First-principles data

According to PW91, intermetallic Cd₃In (Immm, orthorhombic) (+1.6% uniaxial strain along [100]) has an electronic density of states near the Fermi level (within about 0.2 eV) of 0.338 states/eV per atom.
According to r²SCAN, a two-dimensional (2D) nanosheet of GeBi₂Se₂Te₂ (remark: doubtful) has an ionisation energy of 5.37 eV.
According to GGA-PBEsol, matlockite-type calcium hydride bromide (+1% biaxial strain in the (001) plane) has a calculated minimum direct band gap of 3.667 eV.
According to MACE-MPA-0 (machine-learned potential), YAlO3 (R32) has a cell volume per atom of 11.7 Å^3/atom. Experimentally, YAlO3 (P63/mmc) has a volume of 12.34 Å³/atom (diffraction).
According to GGA-PBEsol, potassium lanthanum titanium oxide (KLaTi₂O₆) (Amm2, orthorhombic) (+2% uniaxial strain along [100]) has a strain energy E_s of 3.694 meV per atom and a uniaxial stress (tension positive) of 5.057 GPa.
At the GGA-PBEsol level, magnesium zinc oxide (MgZnO₂) (P3m1, trigonal) shows a calculated density of 4.260 g/cm^3, a mean nearest-neighbour distance of 1.973 angstrom, an a-axis lattice constant of 3.267 angstrom, a lattice parameter c of 5.131 angstrom and a mean distance between the magnesium site and the 4 closest atoms of 1.971 angstrom.
At the PET-MAD-S 1.6 (machine-learned potential) level, AgBiPCl (Pmn21) (remark: doubtful: it relaxed to a cell whose proportions differ from the given one's by over 8%) shows a cell volume per atom of 24.8 Å^3/atom.
According to GGA-PBEsol, AgAlS2 (P3m1) (-1% uniaxial strain along [1-100]) (remark: without LO-TO splitting) has a highest phonon wavenumber at q = 0 (without LO–TO splitting) of 449 cm-1.
According to GGA-PBE, SrBiNO₂ (I4/mcm, tetragonal) (at 5 GPa) (remark: doubtful) has an electronic density of states near the Fermi level (within about 0.2 eV) of 0.534 states/eV per atom.
According to HSE06@PBE, sodium orthothioborate (C2/c, monoclinic) (+1.5% shear strain between [001] and [010]) has a calculated minimum direct band gap of 3.793 eV.
According to GGA-PBEsol, B1 magnesium monosulfide has an electron effective mass of 0.34 m_e.
At the SevenNet-l3i5 (machine-learned potential) level, intermetallic PdFe (Pm3̄m, cubic) (on the lattice of CoFe) shows an elastic stiffness c11 of 709.3 GPa, an elastic stiffness c12 of 817.6 GPa and an elastic stiffness c44 of 228.1 GPa.